formula & space group & system & method & remark & result & lab value \\
\hline
Pb$_{2}$LuAsO$_{6}$ & P4/mmm, no. 123 & 10 GPa & PBEsol & - & cell volume per atom 12.6 A^3/atom & - \\
PtNiSi2 & Pmn21 & +1.5% uniaxial strain along [010] & optB88-vdW & - & DOS within ~0.2 eV of E$_{F}$ 0.274 states/eV per atom & - \\
zircon-type LuVO4 & I41/amd & - & PET-OMAD-S (machine-learned potential) & without LO-TO splitting & maximum zone-center phonon frequency (no LO-TO splitting) 853 1/cm & highest zone-centre phonon 900 cm⁻¹ (single crystal, polarized micro-Raman spectroscopy) \\
BiHgO$_{2}$ & P6$_{3}$/mmc, no. 194 & - & SevenNet-l3i5 (machine-learned potential) & - & bulk modulus 79 GPa & - \\